* In4NP2Bi (space group Pmm2): N12 theoretical band gap 0.00 eV
* SrCa2Zn (space group No. 123): HSE12s (remark: without LO-TO splitting) top optical phonon 145 cm⁻¹
* Cu2Sb-type MnAlGe (space group P4/nmm), +2% uniaxial strain along [001]: PBEsol density of states within about 0.2 eV of the Fermi level 0.532 states/eV per atom, spin polarisation near the Fermi level -25.57 %, largest spin moment on one atom 1.944 μB, energy relative to the unstrained cell 3.816 meV/atom, uniaxial stress, positive in tension 4.109 GPa [measured: unstrained MnAlGe (P4/nmm): ordered moment = 1.4 μB (powder, for Mn, neutron diffraction)]
* Ba2CdF6 (space group No. 71): r²SCAN theoretical smallest direct gap 5.491 eV
* LiCuIn2Se4 (space group No. 121): PBEsol volume 24.8 Å³ per atom
* AuCd2GaTe4 (space group No. 121): r²SCAN mean electron mass 0.04 electron masses
* ZnGeO3 (space group Pmma): HSE06 (remark: doubtful: it includes the strain energy of another functional's geometry) energy of formation -1.58 eV per atom
* MnIn (space group P4/mmm): PBEsol theoretical band gap 0.00 eV
* W2Ru2CuAl3 (space group No. 99): PBEsol theoretical band gap 0.00 eV
* RbInC2O6 (space group No. 148): HSE06 (remark: doubtful) hole mass (harmonic mean over directions) 3.808 m_e
* HfCu4Zn (space group No. 216): PET-OMat-S (machine-learned potential) volume 13.7 Å³ per atom
* Ta2Pd (space group No. 129): r²SCAN+D3(BJ) volume 16.7 Å³ per atom
* La2HfZrN2O4 (space group No. 5): SevenNet-0 (machine-learned potential) transverse speed of sound in a polycrystal 3.118 km/s, elastic Debye temperature 427.5 K
* MgPb2SnS4 (space group P2/m), -1.2% uniaxial strain along [100]: HSE06 volume 23.8 Å³ per atom
* Al6As5N (space group P31m): PBEsol (remark: doubtful) mean electronic relative permittivity 9.686, mean lattice thermal conductivity at 300 K 24.51 W/(m K), lattice thermal conductivity across the c axis at 300 K 24.66 W/(m K), lattice thermal conductivity along the c axis at 300 K 24.21 W/(m K), mean lattice thermal conductivity at 300 K with a single isotope of each element 24.51 W/(m K), long-wavelength refractive index (mean over directions) 3.112
* Ti3AlC2 MAX phase: LDA volume 12.2 Å³ per atom
* Fr2Na3Cl5 (space group C2/m): PBEsol volume 30.3 Å³ per atom
* Sn2As2Te5 (space group No. 164): HSE06 theoretical smallest direct gap 0.307 eV
* NbTiMoS6 (space group No. 156): GFN1-xTB (tight binding) (remark: doubtful: it relaxed to a cell whose proportions differ from the given one's by over 8%) volume 16.7 Å³ per atom
* NaLi2LaBi2 (space group No. 164), on the lattice of NaLi2LaSb2: r²SCAN theoretical band gap 0.45 eV
* Sc2InYN4 (space group No. 65): r²SCAN (remark: without LO-TO splitting) top optical phonon 634 cm⁻¹
* AgInTe2 (space group No. 160): r²SCAN bulk modulus 39 GPa [measured: AgInTe2 (chalcopyrite, I-42d): bulk modulus = 29.6 GPa]
* LiTe2S (space group No. 8): PET-MAD-S 1.6 (machine-learned potential) energy of formation -0.34 eV per atom
* Ba2Sc2O5 (space group C2/m), on the lattice of Ba2In2O5: LDA theoretical band gap 3.55 eV